According to r2SCAN meta-GGA, hexagonal Be₃InPAs₂ in P6̄m2 has a volume of 17.1 Å3/atom.
At the DFT-LDA level, In7As6Sb in I-4m2 shows a volume of 28.5 Å3/atom.
At the PBE+D4 level, monoclinic Ga₃Al₃N₅P in Cm shows a volume of 12.3 Å3/atom.
At the r2SCAN meta-GGA level, rhombohedral magnesium zinc oxide Mg₄Zn₃O₇ in R3̄m (biaxially strained by +1.2% in the (0001) plane) shows a volume of 9.6 Å3/atom.
At the DFT-LDA level, rhombohedral ZnSiN₂ in R3m shows a volume of 10.2 Å3/atom.
According to DFT (PBE), rhombohedral magnesium cadmium selenide MgCdSe₂ in R3m has a volume of 28.2 Å3/atom.
According to LAK, B2 LuAu has a volume of 22.3 Å3/atom. In experiments on it, the volume is 21.35 Å³/atom (diffraction).
At the DFT-LDA level, NbTiSi2 in Cmmm shows a volume of 14.7 Å3/atom.
According to DFT (PBEsol), NiCu2AuSn2 in I4mm has a volume of 16.1 Å3/atom.
According to DFT (PBEsol), orthorhombic cadmium hafnium oxide CdHfO₃ in Pnma (remark: doubtful) has a volume of 12.4 Å3/atom.
At the DFT (PBEsol) level, monoclinic gallium aluminum arsenide Ga₂AlAs₃ in Cm shows a volume of 22.8 Å3/atom.
At the PBE+U level, tetragonal manganese selenide MnSe in I4̄m2 shows a volume of 27.0 Å3/atom. Measurements on MnSe (P63mc) find a volume of 24.70 Å³/atom (diffraction).